DFT results

CGeSi<sub>2</sub> (space group R3m), +1% biaxial strain in the (0001) plane, other dimensions held by DFT (PBE) => average nearest-neighbor distance ⟨d<sub>NN</sub>⟩ 2.055 angstrom, shortest bond length from C to its first coordination sphere 1.920 angstrom, maximum distance from C to its first-shell neighbors 2.089 angstrom
Sr2LaRuO6 (space group R-3) by AM05 => calculated E<sub>g</sub> 0.2 eV
Sr2AlTaO6 (space group I4/m) by DFT (PBEsol) => lowest ω<sub>opt</sub>(Γ) (< 0 if imaginary) -40.67 cm⁻¹, mean electronic dielectric constant ε<sub>∞</sub> 4.404, orientationally averaged refractive index in the long-wavelength limit 2.099, double refraction (n<sub>e</sub> − n<sub>o</sub>) 0.000
Cr<sub>2</sub>Ga (space group I4/mmm) by DFT (PBEsol) => stiffness matrix element C13 147.3 GPa, stiffness matrix element C33 302.6 GPa, stiffness matrix element C44 103.3 GPa, Poisson's ratio (Voigt–Reuss–Hill average) 0.284, longitudinal sound speed in the polycrystalline material 6.666 km s⁻¹, transverse acoustic velocity v<sub>T</sub> in polycrystalline form 3.663 km s⁻¹
AlGaB2N4 (space group Amm2), +2% uniaxial strain along [001] by PW91 => hole effective mass (harmonic mean over directions) 0.636 m0
GaIn<sub>5</sub>P<sub>6</sub> (space group P3m1), -0.75% uniaxial strain along [0001] by HSE06@PBE => calculated minimum direct energy gap 1.218 eV
scheelite-type KO<sub>4</sub>Ru, +1.5% biaxial strain in the (110) plane by DFT (PBEsol) => maximum site-projected spin moment 0.358 μB, mean in-plane normal stress in the tension-positive convention 0.607 GPa [experimental value: KO4Ru (I41/a): ordered moment 0.57 μB (for Ru, estimated from a single weak magnetic reflection, at 3.5 K, by neutron diffraction, on a powder)]
Ba<sub>3</sub>NiO<sub>9</sub>V<sub>2</sub> (space group P6<sub>3</sub>/mmc) by PBE+U => a 5.760 angstrom, unit-cell edge length c 13.94 angstrom
CdSSeZn (space group R3m) by optB88-vdW => lowest ω<sub>opt</sub>(Γ) (< 0 if imaginary) 38.81 cm⁻¹
AgBi<sub>2</sub>CoY<sub>2</sub> (space group R3m) by DFT (PBEsol) => a 4.644 angstrom, unit-cell edge length c 22.69 angstrom, ρ 8.962 g cm⁻³, average nearest-neighbor distance ⟨d<sub>NN</sub>⟩ 2.740 angstrom, shortest bond length from Ag to its first coordination sphere 2.898 angstrom, maximum distance from Ag to its first-shell neighbors 2.979 angstrom
CNb<sub>4</sub>P<sub>3</sub> (space group Pmmm), at 15 GPa by DFT (PBEsol) => cell volume per atom 14 A^3/atom
anti-K2NiF4-type Ca<sub>4</sub>OP<sub>2</sub> by HSE06@PBE => calculated E<sub>g</sub> 2.2 eV
calcite-type BO<sub>3</sub>Sc, +2% biaxial strain in the (11-20) plane by DFT (PBE) => effective mass of electrons 1.61 m0
CdI<sub>2</sub> (space group P4<sub>2</sub>/nmc) by r²SCAN+D3(BJ) => effective mass of electrons 0.27 m0
N<sub>3</sub>O<sub>4</sub>Sc<sub>3</sub>Si<sub>2</sub> (space group I-4m2) by SCAN (remark: doubtful) => hole effective mass (harmonic mean over directions) 1.109 m0
Hf<sub>2</sub>Se<sub>6</sub>Zr (space group P-3m1), +0.8% biaxial strain in the (0001) plane by HSE06@PBE => calculated E<sub>g</sub> 1.0 eV
O<sub>12</sub>Sr<sub>4</sub>Ti<sub>3</sub>Zr (space group Pmmm), -0.5% biaxial strain in the (010) plane by r2SCAN meta-GGA => effective mass of electrons 0.68 m0
CdMg<sub>4</sub>O<sub>6</sub>Zn (space group P-3m1) by r2SCAN meta-GGA => hole effective mass (harmonic mean over directions) 1.353 m0
N<sub>2</sub>OTi<sub>2</sub> (space group Cmc2<sub>1</sub>) by r2SCAN meta-GGA => calculated minimum direct energy gap 2.526 eV
ZrAgZnC2 (space group I-4m2) by DFT (PBEsol) => calculated E<sub>g</sub> 0.0 eV
Nb<sub>2</sub>Se<sub>5</sub> (space group I4/mmm), at 4 GPa by CHGNet 0.3.0 (machine-learned potential) => cell volume per atom 38 A^3/atom
Al<sub>2</sub>HfMgO<sub>6</sub> (space group Pmma), Pmma order with 67% unlike pairs by PBE0@PBE => calculated E<sub>g</sub> 6.2 eV
WMo3Te8 (space group Pmm2), +1.6% biaxial strain in the (010) plane by rev-vdW-DF2 => maximum distance from Te to its first-shell neighbors 2.746 angstrom, lattice strain perpendicular to the (010) planes -0.839 %
CrPtS4 (space group P2/m) by vdW-DF-cx => average DOS within approximately ±0.2 eV of the Fermi level 0.455 states/eV per atom, spin polarization P close to the Fermi level 40.84 %, maximum site-projected spin moment 2.691 μB
TaNbP2 (space group Imm2), Imm2 order with 17% unlike pairs by optB88-vdW (remark: doubtful: it includes the strain energy of another functional's geometry) => ΔE<sub>f</sub> -1.0 eV per atom
Pd<sub>2</sub>S<sub>3</sub>Se (space group Pc), +0.8% biaxial strain in the (001) plane by rev-vdW-DF2 => maximum distance from S to its first-shell neighbors 2.353 angstrom, lattice strain perpendicular to the (001) planes -0.235 %
CdHgS<sub>5</sub>Zn<sub>3</sub> (space group R3m), -2.25% biaxial strain in the (11-20) plane, other dimensions held by DFT-LDA => calculated minimum direct energy gap 0.685 eV
Ge<sub>3</sub>Si (space group P3m1), +2.4% uniaxial strain along [1-100] by DFT (PBEsol) => energy relative to the unstrained structure 4.896 meV atom⁻¹, longitudinal stress in uniaxial tension (+) or compression (−) 3.113 GPa
AgAu<sub>2</sub> (space group Cmcm), -0.5% biaxial strain in the (001) plane by PET-MAD-S 1.6 (machine-learned potential) => energy relative to the unstrained structure 0.264 meV atom⁻¹, mean in-plane normal stress in the tension-positive convention -0.485 GPa
CdHgMg<sub>3</sub>SSe<sub>4</sub> (space group Pm) by DFT (PBEsol) => a 7.291 angstrom, cell parameter along the b axis 4.226 angstrom, unit-cell edge length c 17.27 angstrom, ρ 4.623 g cm⁻³, average nearest-neighbor distance ⟨d<sub>NN</sub>⟩ 2.549 angstrom, conventional-cell β 97.91 °
Nb3Ir (space group Pm-3n) by vdW-DF-cx (remark: doubtful: it includes the strain energy of another functional's geometry) => ΔE<sub>f</sub> -0.4 eV per atom
AsIn<sub>3</sub>P<sub>2</sub> (space group I-4m2) by GFN1-xTB (tight binding) => stiffness matrix element C44 25.17 GPa, Poisson's ratio (Voigt–Reuss–Hill average) 0.354, calculated Vickers hardness (empirical relation) 3.038 GPa, longitudinal sound speed in the polycrystalline material 4.256 km s⁻¹, transverse acoustic velocity v<sub>T</sub> in polycrystalline form 2.021 km s⁻¹, Debye temperature from elastic constants 225.5 K